Simulation summary

formula, symmetry, case, experiment, theory, volume [A^3/atom]
sodium zirconium fluoride (Na2ZrF6), P-31m, -, Na2ZrF6 (P21/c): volume = 13.34 Å³/atom (diffraction), r²SCAN+D3(BJ), 13.6
Ca2Pt3Ag, R-3m, -, -, r2SCAN meta-GGA, 19.2
ordered Na0.8Li0.2I, R-3m, -, -, MACE-MPA-0 (machine-learned potential), 33.4
CoPdNi2In, P3m1, -, -, PET-OMat-S (machine-learned potential), 14.9
AsBe2CaP, I4mm, -, -, r2SCAN meta-GGA, 16.6
Rb2AuBr, R-3m, -, -, GGA-PBEsol, 40.4
zirconium copper arsenide (Zr2CuAs4), P-4m2, +0.75% biaxial strain in the (001) plane, -, MACE-MPA-0 (machine-learned potential), 18.5
BaNiLiGa intermetallic, R3m, -, -, PET-OMat-S (machine-learned potential), 23.1
ordered Ba0.75Ca0.25, Fm-3m, -, -, r²SCAN+SOC, 58.9
Sn2TaNbO7, Cm, +3% uniaxial strain along [001], -, r2SCAN meta-GGA, 14.3
Sn2Ge5Si, R3m, -, -, optB88-vdW, 26.7
Cd6Te5Se, Cm, -, -, HISS, 33.7